Simulation summary

Mn$_7$Pt in P4/mmm | SevenNet-0 (machine-learned potential) (remark: not the ground state) | elastic constant C$_{44}$: 82.11 GPa | Poisson's ratio from the Hill-averaged bulk and shear moduli: 0.375 | longitudinal sound velocity v$_l$ (polycrystalline): 4.722 km s⁻¹ | transverse elastic wave velocity in the polycrystal: 2.112 km s⁻¹ | elastic-constant Debye temperature T$_D$: 315.6 K
Zr$_6$RuRh in I4/mmm, biaxially strained by -1.2% in the (001) plane | DFT-r2SCAN | (001) out-of-plane strain: 1.391 %
H$_8$Mn$_3$P$_2$O$_{12}$ in P2$_1$/c | DFT-r2SCAN (remark: not the ground state) | lowest q = 0 optical phonon frequency ν$_{opt}$ (minus sign if imaginary): 71.91 cm⁻¹
Pd$_2$AgAuZn in Cmcm | HSE12s | average volume per atom: 15.7 Å³ per atom
Sn$_3$Te in P4/mmm | r²SCAN+rVV10 | average volume per atom: 29.6 Å³ per atom
MgHfN$_2$ in P3m1 | DFT-PBEsol | average volume per atom: 12.3 Å³ per atom
SrCuBi in P$\bar{6}$m2 | WC | density of states within about 0.2 eV of the Fermi energy: 0.276 states/eV per atom | mean Fermi velocity ⟨v$_F$⟩: 3.871 10⁵ m/s
wurtz-stannite Cu$_2$CdSiS$_4$ | DFT-HSE06 | lattice parameter a: 7.640 Å | b lattice parameter: 6.501 Å | cell length c: 6.267 Å | volumetric mass density: 4.223 g/cm³ | nearest-neighbor distance averaged over all atoms: 2.232 Å | shortest S–X distance (X in the first shell): 2.135 Å; vs observed: a = 7.609, b = 6.481, c = 6.249 Å (single crystal, 296 K, single-crystal XRD, on the paper's own axes), density 4.27 g/cm³ (orthorhombic, X-ray density)
ZrScZn$_4$ in P6$_3$mc | DFT-r2SCAN | bulk modulus: 103 GPa
TiNiSi2 in Pmmm, on the lattice of TiPtSi2 | DFT-PBEsol | density of states within about 0.2 eV of the Fermi energy: 0.546 states/eV per atom | mean Fermi velocity ⟨v$_F$⟩: 3.994 10⁵ m/s | largest atomic spin magnetic moment: 0.000 Bohr magnetons
Ba$_2$CoPtN in P4/mmm | DFT-r2SCAN | net spin moment: 0.00 μ_B/atom
Ti$_2$CrZn in P4/mmm | RPA@r²SCAN | formation energy from the elements: -0.10 eV per atom